At the GGA-PBE level, FeSb2 (space group I4/mcm) shows a calculated energy band gap of 0.00 eV. In the lab, FeSb2 (Pnnm) shows a band gap of 0.05 eV.
At the optB88-vdW level, monoclinic NbTe2 ((001) biaxial strain, ε = +0.8%) shows a calculated energy band gap of 0.00 eV. In the lab, unstrained NbTe2 (C2/m) shows a band gap of 0 eV (a metal, no gap).
At the DFT-LDA level, W3MoS5Se3 (space group Cm) shows a calculated energy band gap of 0.67 eV.
At the HSE06 hybrid DFT level, an ultrathin sheet of SnGeIn4Te8 shows a calculated energy band gap of 0.00 eV.
According to GGA-PBEsol, TiNb3Al2C2 (space group P-3m1) (-1% biaxial strain in the (0001) plane) has a calculated energy band gap of 0.00 eV.
According to GGA-PBEsol, TaRePb2Si2 (space group C2/m) has a calculated energy band gap of 0.00 eV.
At the GGA-PBE level, CoSBr (space group Pmmn) shows a calculated energy band gap of 0.00 eV.
According to PBE+SOC, TaW2Nb (space group F-43m) has a calculated energy band gap of 0.00 eV.